Computed values

Compound & Symmetry & Case & Functional & Result & lab value \\
\hline
Tl2Ga2Se3Te & R3m & Sb_{Se} center (site 3 of 3), Sb doping level: 8.33% & r²SCAN+D3(BJ) & lattice parameter a 4.007 Å; lattice parameter c 49.48 Å; average distance from the impurity site to the 3 nearest atoms 2.616 Å; relative variation of the volume per atom 0.023 % & - \\
Ta3AlC2 & P63/mmc & - & DFT (r2SCAN) & lattice parameter a 3.090 Å; lattice parameter c 19.22 Å & a = 3.09, c = 19.15 Å (MAX phase) \\
GeC7 & P-43m & B_{Ge} center, site fraction 1/8 & DFT (r2SCAN) & lattice parameter a 3.822 Å; average distance from the impurity site to the 4 nearest atoms 1.607 Å; relative variation of the volume per atom -2.386 % & - \\
Ge3SSeTe & - & sheet & rev-vdW-DF2 & lattice parameter a 3.851 Å; thickness between the outermost atoms 8.970 Å & - \\
Ti2ZrCN2 & P3m1 & - & DFT-PBEsol & lattice parameter a 3.090 Å; lattice parameter c 7.535 Å; density 6.048 g/cm^3; mean nearest-neighbour distance 2.154 Å; shortest interatomic contact 2.127 Å & - \\
In2Al3As5 & C2 & - & DFT-PBE & lattice parameter a 13.17 Å; b-axis length 5.905 Å; lattice parameter c 9.313 Å & - \\
C40 WSi2 & - & vanadium incorporated on the W sublattice, site fraction 1/9 & DFT (r2SCAN) & lattice parameter a 4.585 Å; lattice parameter c 6.554 Å; average distance from the impurity site to the 10 nearest atoms 2.580 Å; relative variation of the volume per atom -0.686 % & - \\
Sn3Si7 & I-4m2 & Al_{Sn} center (next to 4 Sn), Al doping level: 16.7% & DFT (r2SCAN) & lattice parameter a 3.988 Å; lattice parameter c 29.56 Å; average distance from the impurity site to the 4 nearest atoms 2.632 Å; relative variation of the volume per atom -1.988 % & - \\
matlockite-type BiOI & - & Sn_{Bi} center, site fraction 1/8 & PBE+D3(BJ) & lattice parameter a 3.984 Å; relative variation of the volume per atom -0.729 % & - \\
InGa3Al2N6 & Cm & - & DFT-PBE & lattice parameter a 11.97 Å; b-axis length 3.239 Å; lattice parameter c 7.714 Å; density 5.313 g/cm^3; mean nearest-neighbour distance 1.941 Å; β angle of the conventional unit cell 105.1 ° & - \\
Ir2ZnSi2 & P-3m1 & Ge_{Si} center, Ge doping level: 8.33% & DFT-PBE & lattice parameter a 4.061 Å; lattice parameter c 5.328 Å; average distance from the impurity site to the 4 nearest atoms 2.529 Å; relative variation of the volume per atom -0.095 % & - \\
ZrTiS3Se & P3m1 & P substituting for Se, 1 in 4 & r²SCAN+D3(BJ) & lattice parameter a 3.577 Å; lattice parameter c 11.50 Å; average distance from the impurity site to the 3 nearest atoms 2.460 Å; relative variation of the volume per atom -1.870 % & - \\
NaLiNb2O6 & R3 & Mg_{Li} center, site fraction 1/4 & DFT-PBEsol & lattice parameter a 5.337 Å; lattice parameter c 13.79 Å; average distance from the impurity site to the 6 nearest atoms 2.155 Å; relative variation of the volume per atom -0.200 % & - \\
CaMgFeH6 & F-43m & In substituting for Fe, 1 in 4 & DFT (r2SCAN) & lattice parameter a 6.862 Å; average distance from the impurity site to the 6 nearest atoms 1.904 Å; relative variation of the volume per atom 8.140 % & - \\
rhombohedral perovskite BiAlO3 & - & - & DFT-PBE & lattice parameter a 5.421 Å; lattice parameter c 13.46 Å; density 8.255 g/cm^3; mean nearest-neighbour distance 1.984 Å; mean nearest-neighbour (NN) distance of bismuth for a coordination number of 6 2.427 Å & a = 5.375, c = 13.391 Å (powder), density = 8.201 g/cm³ (perovskite, from unit-cell volume) \\
W4S3Te5 & Cm & Sb substituting for Te (site 2 of 5), 20% Sb & rev-vdW-DF2 & lattice parameter a 27.80 Å; b-axis length 3.393 Å; lattice parameter c 5.855 Å; average distance from the impurity site to the 3 nearest atoms 2.800 Å; relative variation of the volume per atom -0.332 % & - \\
GeSi4 & Cm & - & DFT-PBE & lattice parameter a 12.94 Å; b-axis length 3.904 Å; lattice parameter c 9.555 Å & - \\
HfZrS2Se2 & P3m1 & In substituting for Hf, under +2.4% of biaxial strain in the (0001) plane, 11.1% In & PBE+D3(BJ) & lattice parameter a 3.759 Å; lattice parameter c 11.66 Å; average distance from the impurity site to the 6 nearest atoms 2.720 Å; relative variation of the volume per atom -0.305 % & - \\
NiAs-type TiAs & - & ε_biaxial = -0.8%, strain plane (0001) & DFT-PBEsol & lattice parameter a 3.583 Å; lattice parameter c 6.113 Å & unstrained TiAs (β, NiAs type, P63/mmc): a = 3.64, c = 6.15 Å \\
Pb2ZrTiO6 & P4mm & - & DFT-PBE & lattice parameter a 5.661 Å; lattice parameter c 4.469 Å & - \\
MgSe2O5 & Pbcn & S_{Se} center, site fraction 1/8 & DFT-PBEsol & lattice parameter a 6.792 Å; b-axis length 10.36 Å; lattice parameter c 6.007 Å; average distance from the impurity site to the 3 nearest atoms 1.566 Å; relative variation of the volume per atom -0.913 % & - \\
ScGeBiTe4 & R3m & - & rev-vdW-DF2 & lattice parameter a 4.243 Å; lattice parameter c 41.15 Å; density 6.498 g/cm^3; mean nearest-neighbour distance 2.957 Å; average layer-to-layer distance 13.72 Å & - \\
TaNbSi & P3m1 & - & DFT-PBE & lattice parameter a 3.355 Å; lattice parameter c 5.458 Å; density 9.425 g/cm^3; mean nearest-neighbour distance 2.558 Å; shortest interatomic contact 2.553 Å & - \\
MoReS4 & Cm & - & PBE+D3(BJ) & lattice parameter a 12.15 Å; b-axis length 3.119 Å; lattice parameter c 5.461 Å; density 6.662 g/cm^3; mean nearest-neighbour distance 2.386 Å; β angle of the conventional unit cell 98.72 ° & - \\